Ti4Nb3Al9 (P4/mmm): theory against experiment

### Lattice constant a
| source | value | notes |
|---|---|---|
| PBEsol | 5.599 Å | calculated |
| r2SCAN | 5.617 Å | calculated |
| experiment | 5.607 Å | X-ray diffraction |

### Lattice constant c
| source | value | notes |
|---|---|---|
| PBEsol | 8.138 Å | calculated |
| r2SCAN | 8.182 Å | calculated |
| experiment | 8.27 Å | X-ray diffraction |